DFT results

TASK predicts that TiGeO4 [I-4m2] has a computed energy gap of 3.3 eV.
evGW@r2SCAN gives TiSe2Br2 [C2/m] a computed energy gap of 2.5 eV.
r²SCAN gives CdZn4S4Se [R3m] a computed energy gap of 1.3 eV.
r2SCAN+D4 gives InAuSb2 [P3m1] a computed energy gap of 0.0 eV.
HISS predicts that Ga5PAs2Sb2 [R3m] has a computed energy gap of 0.5 eV.
r2SCAN+D3(BJ) gives Al4N3P [P-43m] (at 16 GPa) a computed energy gap of 0.0 eV.
r²SCAN gives Ta2Si [I4/mcm] (+2.4% (110) biaxial strain) a computed energy gap of 0.0 eV. In the lab, unstrained Ta2Si (I4/mcm) shows a band gap of 0 eV (metallic, no gap).
M08-HX gives Li2InAlSeS3 [P1] (+0.8% biaxial strain in the (001) plane) a computed energy gap of 5.9 eV.
PBEsol gives Al5AsSb4 [R3m] (at 2 GPa) a computed energy gap of 0.5 eV.
AM05 gives WVSi2 [P4mm] a computed energy gap of 0.0 eV.
HISS predicts that TiPd5P [P4/mmm] has a computed energy gap of 0.0 eV.
HSE06 predicts that Hf3ZrO8 [P-43m] has a computed energy gap of 6.0 eV.
PBEsol gives PbPtO4 [P2/m] (on the lattice of SnPtO4) (remark: doubtful) a computed energy gap of 0.3 eV.
HSE06 predicts that B4PAsSb2 [R3m] (+0.5% uniaxial strain parallel to [11-20]) has a computed energy gap of 1.1 eV.
MS-PBEl gives Ga6P3SbAs2 [Cm] a computed energy gap of 0.4 eV.
HSE06 gives ordered Mg0.5Hg0.5Te [P-4m2] a computed energy gap of 1.4 eV.
AM05 gives Y4Au3Cd [P4/mmm] a computed energy gap of 0.0 eV.
PBEsol+D3(BJ) predicts that ordered GaTe0.75Se0.25 [Pm] (+1.5% shear, axes [100] and [010]) has a computed energy gap of 0.0 eV.
PBEsol gives Ge [P4_32_12] (+3% (001) biaxial strain) a computed energy gap of 0.0 eV.
HSE06 predicts that CoMn7 [Fm-3m] (lattice parameters set to CoNi7 values) has a computed energy gap of 0.0 eV.
HSE06 predicts that In3Ga3As4Bi2 [P3m1] (remark: doubtful) has a computed energy gap of 0.3 eV.
BLYP gives Ta2CrTiMn2 [C2/m] a computed energy gap of 0.0 eV.
PBEsol+SOC gives TaVIr2O8 [Immm] (-1% (001) biaxial strain) a computed energy gap of 0.0 eV.
r2SCAN+rVV10 predicts that Ge3Ga3Sb3SeS2 [P31m] (uniaxial [11-20] strain of +2%, laterally clamped) has a computed energy gap of 0.7 eV.
r²SCAN gives InAlPSb [P3m1] (lattice parameters set to InAlAsSb values) a computed energy gap of 0.3 eV.
MS2 gives Cr3Si-type Nb3Si (+1% (001) biaxial strain) a computed energy gap of 0.0 eV. When unstrained Nb3Si (Pm-3n) is measured, the band gap is 0 eV (a metal, no gap).
DD-r2SCANH gives Rh2As2SeS [P21] a computed energy gap of 1.5 eV.
evGW@r2SCAN gives KIrS2 [R3m] a computed energy gap of 2.3 eV.
r²SCAN predicts that ordered Ta0.5Nb0.5Pd5 [C2/m] has a computed energy gap of 0.0 eV.
HSE06 gives RuGa2 [Fddd] (+1% biaxial strain in the (100) plane) a computed energy gap of 0.5 eV. In the lab, unstrained RuGa2 (Fddd) shows a band gap of 0.36 eV (polycrystal, 95% dense, Arrhenius fit of resistivity above 500 K).
SOGGA11 predicts that La2NiSn [R3m] (remark: doubtful: the cell isn't fully relaxed) has a computed energy gap of 0.0 eV.
HSE06 gives KLi2As [R3m] a computed energy gap of 0.9 eV.